Computed values

The point defect Ge_Si in CsCl-type RuSi (on 1 of 16 sublattice sites) was studied in DFT-r2SCAN, where its cell length a equals 2.923 Å, its mean distance between the dopant and its 8 nearest neighbours equals 2.560 Å and its ΔV_atom/V_atom equals 0.675 %.
The point defect Fe_Al in tetragonal ordered Al0.5Ga0.5P in #115 (25% Fe-doped) was studied in DFT-HSE06, where its total spin magnetic moment of the cell equals 3 μB and its largest atomic spin magnetic moment equals 2.699 μB.
a GaP(110) slab (t_film = 11.5 Å) was studied in HSE06@PBE, where its electron affinity equals 4.00 eV. Experimentally, the (110) surface of GaP (F-43m) has an electron affinity of 3.74 eV ((110) face, photoemission ionisation energy less the band gap).
The neutral point defect V_Pt in tetragonal Al2CuPt in #123 (32-site supercell, all Δμ = 0 relative to the elemental phases) was studied in PET-OMAD-S (machine-learned potential), where its ΔEf equals 1.82 eV.
Within PET-OMat-S (machine-learned potential), the neutral point defect V_C (site 1 of 2) in hexagonal SnC in #186 (supercell size: 32 atoms, chemical potential limit: Sn-rich) is found to have a ΔEf of 1.81 eV.
The point defect Sb_S (site 3 of 4) in trigonal SnZrS4 in #156 (2.78% Sb-doped) was studied in PBE+D3(BJ), where its cell length a equals 3.652 Å, its lattice parameter c equals 11.66 Å, its mean distance between the dopant and its 3 nearest neighbours equals 3.010 Å and its ΔV_atom/V_atom equals 0.367 %.
Within DFT-PBE, an orthorhombic NiFeB2(010) slab in #26 (t_film = 11.7 Å) (remark: doubtful) is found to have a calculated energy band gap of 0.00 eV.
rhombohedral GaSc3Zn2O8 in #166 was studied in DFT-PBEsol (remark: doubtful: it includes the strain energy of another functional's geometry), where its formation energy equals -2.69 eV atom⁻¹.
Within optB88-vdW, the (110) surface of Li2AgSn in Fm-3m (9.2 Å film) (remark: doubtful: it includes the strain energy of another functional's geometry) is found to have an E_surf of 0.66 J m⁻².
Within DFT-PBE, an orthorhombic MoGe2(010) slab in #62 (t_film = 5.2 Å) is found to have a work function of 4.55 eV.
The neutral point defect V_Al (site 1 of 3) in rhombohedral Al5GaN6 in #146 (48-site supercell, all Δμ = 0 relative to the elemental phases) was studied in PET-OMat-S (machine-learned potential), where its ΔEf equals 9.40 eV.
Within DFT-PBEsol, the neutral point defect V_N (site 3 of 8) in monoclinic ordered SnSi1.5Ge0.5N4 in #6 (simulation box of 28 atoms) (remark: doubtful) is found to have a total spin magnetic moment of the cell of 0.500 μB and a largest atomic spin magnetic moment of 0.047 μB.